CaMnSO$_2$ in P4/mmm, at 4 GPa
functional: LDA
magnetization M: 0.0 μ_B/atom

Zr2Co3Ge in P63/mmc
functional: PBE
magnetization M: 0.0 μ_B/atom

inverse Heusler Mn$_2$CoGe
functional: r2SCAN+rVV10
magnetization M: 2.0 μ_B/atom
experiment: saturation moment per atom 0.7475 μB (polycrystal, 5 K, SQUID)

CrOCl, sheet, +2.4% biaxial strain in its plane
functional: LDA (VWN)
magnetization M: 1.0 μ_B/atom

L12 Fe3Ga in Pm-3m
functional: AM05
magnetization M: 1.7 μ_B/atom

ZrTiCoSi2 in I-4m2
functional: PW91
magnetization M: 0.2 μ_B/atom

CrI3, sheet
functional: SCAN
magnetization M: 0.8 μ_B/atom

Fe$_3$CoB$_4$ in Imm2, +1% uniaxial strain along [100]
functional: AM05
magnetization M: 0.5 μ_B/atom

MnFeCo$_6$ in P4/mmm, +1.6% biaxial strain in the (110) plane
functional: PBEsol
remark: doubtful
magnetization M: 0.9 μ_B/atom

VNbO$_4$ in P2$_1$, spins alternating (001) planes
functional: r²SCAN
magnetization M: 0.0 μ_B/atom

CoAu$_2$Cu in C2/m, +2% biaxial strain in the (100) plane, other dimensions held
functional: LDA
magnetization M: 0.4 μ_B/atom

WTi$_3$O$_8$ in C2/m
functional: SCAN
magnetization M: 0.2 μ_B/atom

iron in Fm$\bar{3}$m
functional: PW91
remark: doubtful
magnetization M: 0.5 μ_B/atom
experiment: Fe (Im-3m): saturation moment per atom 2.22 μB (ground state)

Lu$_4$Ni$_7$Ge$_6$ in Im$\bar{3}$m
functional: PBE
magnetization M: 0.0 μ_B/atom

TiCo2Al2 in I4/mmm, -1% biaxial strain in the (001) plane
functional: PBE
magnetization M: 0.5 μ_B/atom

Lu2TiAlO6 (lutetium titanium aluminum oxide) in #87
functional: PBEsol
magnetization M: 0.1 μ_B/atom